With GFN1-xTB (tight binding), we obtain for monoclinic NbO8Ti3 (space group C2/m) (biaxial ε∥ = -1.2%, (001) plane) a cell volume per atom of 9.3 Å3/atom.
Calculations on ZrAg (space group Pm-3m) with PET-MAD-S 1.6 (machine-learned potential) yield a cell volume per atom of 20.4 Å3/atom. In the lab, ZrAg (P4/nmm) shows a volume of 19.85 Å³/atom (diffraction).
Calculations on trigonal Al2C4Hf3W3 (space group P3m1) with DFT-PBEsol yield a mass per unit volume of 12.44 g cm⁻³, a mean nearest-neighbour (NN) spacing of 2.272 Å, a lattice parameter along the a axis of 3.106 Å, a unit cell dimension c of 19.00 Å and a mean radius of the first coordination shell around the hafnium site of 2.253 Å.
Calculations on W3CP2 (space group R32) with PET-OMat-S (machine-learned potential) yield a cell volume per atom of 13.3 Å3/atom.
Calculations on cubic AgGaLiPt (space group F-43m) with DFT-PBEsol yield a lowest zone-center optical phonon frequency (negative if imaginary) of 134.3 cm⁻¹.
Calculations on 2H-Se2W (space group P63/mmc) with optB88-vdW yield a lowest zone-center optical phonon frequency (negative if imaginary) of 22.59 cm⁻¹.
With DFT-PBEsol, we obtain for orthorhombic CO2 (space group Fddd) a cell volume per atom of 8.1 Å3/atom. Experimentally, CO2 (Pa-3) has a volume of 14.82 Å³/atom (150 K, diffraction).
Calculations on anticotunnite Cs2Se with DFT-PBE yield a cell volume per atom of 46.5 Å3/atom.
Calculations on monoclinic N2TiZr (space group C2/m) (-3% [001] uniaxial strain) with DFT-PBEsol yield a density of states N(E) averaged over approximately EF ± 0.4 eV of 0.375 states/eV per atom, an E_strained − E_unstrained of 12.10 meV per atom and a longitudinal stress in uniaxial tension (+) or compression (−) of -12.20 GPa.
Calculations on tetragonal Hf3S8Ti (space group I-42m) with optB88-vdW yield a computed Eg^dir of 0.668 eV.
Calculations on ZnSn3O4 (space group P4mm) with r²SCAN+D3(BJ) yield a mh* (harmonic average over directions) of 0.856 m0.
Calculations on Hf2ZrC2N (space group P-3m1) with DFT-PBEsol yield an E_form of -1.37 eV/atom.
With DFT-PBEsol, we obtain for 2H-GeSi (remark: without LO-TO splitting) a highest optical phonon frequency at Γ of 404 cm⁻¹. Measurements on Si0.5Ge0.5 (diamond-type random alloy, Fd-3m) find a highest zone-centre phonon of 490 cm⁻¹ (film, 300 K, Raman scattering).
Calculations on tetragonal AlZr2 (space group I4/mcm) (biaxial ε∥ = +0.5%, (001) plane) with EAM (force field) (remark: doubtful: it relaxed to a cell whose proportions differ from the given one's by over 8%) yield an E_strained − E_unstrained of 0.292 meV per atom and an average in-plane stress (tensile positive) of 0.435 GPa.
Calculations on Cu (space group Fm-3m) with optB88-vdW yield a bulk elastic modulus of 139 GPa. When it is measured, the bulk modulus is 140 GPa (fcc).
With vdW-DF2, we obtain for rock-salt BaSe (space group Fm-3m) (at 1.5 GPa) a mh* (harmonic average over directions) of 0.493 m0.
With DFT-PBE, we obtain for Sn2HgSeTe2 (space group P-3m1) a cell volume per atom of 29.8 Å3/atom.
With DFT-PBEsol, we obtain for trigonal AlGaP2 (space group P3m1) (same cell size and shape as GaAlAs2) a shear modulus (VRH average) of 44.08 GPa, a Hill Young's modulus EH of 101.9 GPa, an elastic stiffness constant C11 of 113.1 GPa, an elastic stiffness constant C12 of 22.29 GPa and an elastic stiffness constant C13 of 11.65 GPa.
Calculations on cubic Li2Na (space group Fd-3m) (pressurized to 2.5 GPa) with DFT-PBE yield a computed energy gap of 0.00 eV.
Calculations on hexagonal InNi2 with DFT-PBEsol yield a cell volume per atom of 13.5 Å3/atom. In the lab, it shows a volume of 13.56 Å³/atom (diffraction).
With DFT-PBEsol, we obtain for rhombohedral GaO6Sc3 (space group R3) (biaxial ε∥ = +3%, (11-20) plane) (remark: doubtful) a mh* (harmonic average over directions) of 1.265 m0.
Calculations on TeZn with DFT-PBE yield a mass per unit volume of 5.436 g cm⁻³, a mean nearest-neighbour (NN) spacing of 2.675 Å, a lattice parameter along the a axis of 6.178 Å and a ⟨d⟩ from the Zn site to its 4 NNs of 2.675 Å. When TeZn (F-43m) is measured, the density is 5.636 g/cm³ (zincblende) and a = 6.104 Å (300 K).
With PET-OMat-S (machine-learned potential), we obtain for tetragonal GaInN2 (space group P-4m2) (-2% [100] uniaxial strain) a cell volume per atom of 13.7 Å3/atom.
With DFT-r2SCAN, we obtain for murashkoite (FeP) a total magnetic moment per atom of 0.00 Bohr magnetons per atom.
With DFT-PBEsol, we obtain for InAlPAs (space group Pmm2) (+1% uniaxial strain along [100]) a lattice parameter along the a axis of 4.108 Å, a b-axis length of 4.093 Å, a unit cell dimension c of 5.742 Å, a mass per unit volume of 4.261 g cm⁻³, a mean nearest-neighbour (NN) spacing of 2.456 Å and a min. As–1NN distance of 2.461 Å.
With DFT-PBEsol, we obtain for rhombohedral AgSbSe2 (space group R-3m) a Fermi velocity averaged over the Fermi surface of 4.952 10⁵ m/s.
Calculations on cubic MnNi6Pt (space group Fm-3m) (+1.5% [001] uniaxial strain) with DFT-PBEsol yield a density of states N(E) averaged over approximately EF ± 0.2 eV of 1.229 states/eV per atom, a largest local magnetic moment (spin contribution) of 3.435 Bohr magnetons, an E_strained − E_unstrained of 1.346 meV per atom and a longitudinal stress in uniaxial tension (+) or compression (−) of 2.630 GPa.
With PBE+D3(BJ), we obtain for trigonal SSe3W2 (space group P3m1) a computed energy gap of 0.81 eV.
Calculations on Co3Ni2Si10 (space group C2/m) (-4.5% biaxial strain in the (001) plane) with DFT-PBEsol yield a cell volume per atom of 12.0 Å3/atom.
Calculations on cubic BePd (space group Pm-3m) (same cell size and shape as BeNi) with DFT-PBEsol yield a density of states N(E) averaged over approximately EF ± 0.2 eV of 0.264 states/eV per atom and a Fermi velocity averaged over the Fermi surface of 6.774 10⁵ m/s.
With DFT-r2SCAN, we obtain for a sheet of BiCl4Li a conduction band minimum below the vacuum level of 4.39 eV.
Calculations on trigonal Li2N2Th (space group P-3) (pressurized to 6 GPa) with DFT-r2SCAN yield a lattice parameter along the a axis of 6.323 Å, a unit cell dimension c of 5.390 Å, a mass per unit volume of 7.313 g cm⁻³, a mean nearest-neighbour (NN) spacing of 2.060 Å, a min. N–1NN distance of 1.966 Å and a longest N–neighbour distance in the first coordination sphere of 2.079 Å. In experiments on Li2N2Th (P-3) at ambient pressure, a = 6.388 Å and the density is 6.98 g/cm³ (X-ray density).